- Tl2SnF6 (P-3m1): PBE lattice parameter along the a axis 6.187 Å, unit-cell parameter c 5.001 Å, crystal density 6.426 g/cm^3, average nearest-neighbor distance 2.230 Å, mean separation ⟨d⟩ between thallium and its 12 closest neighbors 3.135 Å [observed: a = 6.09, c = 4.878 Å (powder X-ray diffraction)]
- FeNi₃PtY (P-6m2, #187): PBEsol cell volume per atom 14.3 Å³ per atom
- ordered In₀.₅Al₀.₅Sb (11-20) (P3m1, #156), 6.7 Å film: PBEsol EA 4.52 eV
- BiNa₆Sb (P-6m2, #187), neutral Na self-interstitial, 24-atom cell, from the pure elements: PBE energy of formation 0.56 eV
- ordered Cd₀.₅Zn₀.₅Se (11-20) (P3m1, #156), 8.3 Å film: PBEsol γ_surf 0.28 J/m^2
- N-phase sodium niobate (11-20), 8.2 Å film: LDA EA 4.28 eV
- AlGaN₁₀Sc₈ (R-3m, #166): HSEsol (remark: doubtful: it includes the strain energy of another functional's geometry) excess enthalpy over a mechanical mixture of R-3m Sc₄GaN₅ and R-3m Sc₄AlN₅ 0.436 meV atom⁻¹
- alpha-tin (001) (Fd-3m, #227), 13.1 Å film, hydrogen-capped: PBEsol EA 4.35 eV
- tin monoxide (Pmn2₁, #31), 2D sheet, 2 layers: rVV10 EA 3.29 eV [observed: SnO (P4/nmm): electron affinity 3.8 eV (printed film about 4 nm thick, UPS)]
- SnZnSe2 (R3m): rev-vdW-DF2 (remark: doubtful) effective mass of electrons 0.32 m_e
- AlCd₂Pd (Pm, #6): r²SCAN electronic DOS in a window of about ±0.4 eV centered on the Fermi energy 0.311 states/eV per atom
- Co2Pd, (001) film, about 12 Å thick ({110} on the underlying cubic axes), with Ni for the outermost Co: PBEsol average nearest-neighbor distance 2.484 Å, thickness d from the bottommost to the topmost atom 10.29 Å, dNN between a substituted site and the rest of the film 2.481 Å
- Hf2ZrTiO8 (Pm), neutral Zr interstitial, 24-atom cell, from the pure elements: SCAN (remark: doubtful: it includes the strain energy of another functional's geometry) energy of formation 3.31 eV
- BS₃Sc (I-4m2, #119), Si replacing B, 1 in 5: PBEsol lattice parameter along the a axis 3.414 Å, unit-cell parameter c 14.91 Å, average bond length at the dopant site (4 nearest neighbors) 2.208 Å, change in average atomic volume 2.589 %
- ordered GaTe₀.₅Se₀.₅ (R3m, #160), 2D sheet, 3 layers: PBE+D3(BJ) average nearest-neighbor distance 2.518 Å, thickness d from the bottommost to the topmost atom 21.09 Å, average spacing between neighboring layers 8.088 Å
- Sn3GeSi2N8 (Pm): GLLB-SC (remark: doubtful) hole eff. mass (directional harmonic avg.) 1.739 m_e
- ordered InSe₀.₅S₀.₅ (Pm, #6), 2D sheet, 1 layer: LDA EA 4.58 eV
- AlIn₂Sb₃ (11-20) (P3m1, #156), 9.1 Å film: r²SCAN average nearest-neighbor distance 2.744 Å, distance between the top and bottom atomic planes of the slab 7.647 Å, smallest interatomic separation 2.655 Å
- In3AlGaP5 (Cm), (010) surface, 4.0 Å film: HSE06@PBE calculated lowest direct bandgap 2.550 eV
- boron arsenide (P6₃/mmc, #194), 2D sheet, 1 layer: rev-vdW-DF2 hole eff. mass (directional harmonic avg.) 0.157 m_e
- AlC₂Ta₂Ti (P3m1, #156): PET-MAD-S 1.6 (machine-learned potential) elastic stiffness constant C44 144.3 GPa, νH 0.198
- lanthanum yttrium oxide (11-20) (P3m1, #156), 5.7 Å film: PBEsol calculated band-gap energy 2.53 eV
- demicheleite-(I) (bismuth sulfoiodide), Te replacing I, 1 in 8: r2SCAN+D4 (remark: doubtful: it includes the strain energy of another functional's geometry) substitution energy 1.80 eV
- ordered PbS₀.₅Se₀.₅ (R-3m, #166), Te replacing Se, 1 in 7: PBE substitution energy 0.48 eV
- ordered PbS₀.₇₅Se₀.₂₅ (10-10) (R-3m, #166), 6.1 Å film: PBEsol γ_surf 0.48 J/m^2
- ordered Sn₀.₂₅Si₀.₇₅C (P3m1, #156), neutral Si vacancy (site 2 of 3), under -1.5% of biaxial strain in the (0001) plane (on the ordered crystal's own axes), 32-atom cell: PBE+D3(BJ) (remark: doubtful) net μ_spin per cell 0.311 μ_B, largest local magnetic moment (spin contribution) 0.049 μ_B
- MoS₂Se₂W (P3m1, #156), Ta replacing W, 1 in 4: r2SCAN+D3(BJ) calculated maximum gap around the Fermi energy 0.444 eV, calculated HOMO-LUMO energy gap ΔEHL 0.000 eV [observed: MoS2Se2W (alloy, P63/mmc): optical gap 1.74 eV (nanostructure, UV-Vis absorbance)]
- cadmium thioaluminate (I4₁/amd, #141), Se replacing S, 1 in 16: PBEsol substitution energy 0.49 eV
- WMoSTe3 (Pmc21), sheet, 1 layer: rev-vdW-DF2 average nearest-neighbor distance 2.573 Å, thickness d from the bottommost to the topmost atom 3.772 Å, lattice parameter along the a axis 3.434 Å, b 5.935 Å
- MoO₆Re (P4mm, #99), Ta replacing Mo, 1 in 4: PBEsol (remark: doubtful: it includes the strain energy of another functional's geometry) substitution energy -2.03 eV
- C₃Ta₂V (P-3m1, #164): MACE-MPA-0 (machine-learned potential) polycrystalline shear modulus in the Voigt-Reuss-Hill approximation 199.1 GPa, E_Hill 496.8 GPa, elastic stiffness constant C11 589.7 GPa, elastic stiffness constant C12 183.2 GPa, elastic stiffness constant C13 216.0 GPa, elastic stiffness constant C33 545.1 GPa
- GaIn₃PSb₃ (Amm2, #38): PBEsol formation energy per atom -0.04 eV per atom